Calculated properties

orthorhombic ordered Nb$_{0.75}$Ta$_{0.25}$O$_{2}$ (space group C222, no. 21), +1% (100) biaxial strain
functional: PET-OMat-S (machine-learned potential)
mean atomic volume: 12.7 Å³ per atom

TiSi2O6 (space group C222), +3% shear strain between [001] and [100]
functional: DFT (LDA)
elastic strain energy: -0.277 meV per atom
shear stress: 0.033 GPa

Ba4InNbO8 (space group C2/m), +1% biaxial strain in the (100) plane
functional: MACE-MPA-0 (machine-learned potential)
mean atomic volume: 17.5 Å³ per atom

rhombohedral InAlO$_{3}$ (space group R3c, no. 161)
functional: MACE-MPA-0 (machine-learned potential)
bulk modulus: 167 GPa

B1 LaP, +3% (001) biaxial strain
functional: PET-OMAD-S (machine-learned potential)
mean atomic volume: 28.3 Å³ per atom
experiment: unstrained LaP (Fm-3m): volume = 27.18 Å³/atom (diffraction)

tetragonal LaGdV$_{2}$O$_{8}$ (space group I-4m2, no. 119)
functional: MACE-MPA-0 (machine-learned potential)
lowest zone-centre optic mode frequency (negative when imaginary): 104.4 1/cm

rhombohedral Li$_{4}$Au$_{2}$GaPb (space group R3m, no. 160)
functional: MACE-MPA-0 (machine-learned potential)
lowest zone-centre optic mode frequency (negative when imaginary): 40.60 1/cm

Zr3CrN4 (space group C2/m), at 10 GPa
functional: DFT (PBEsol)
a-axis lattice constant: 5.261 Å
b-axis lattice constant: 3.058 Å
unit-cell parameter c: 10.86 Å
D$_{calc}$: 7.255 g/cm³
mean NN distance: 2.201 Å
average distance from the Zr site to its 6 nearest neighbors: 2.264 Å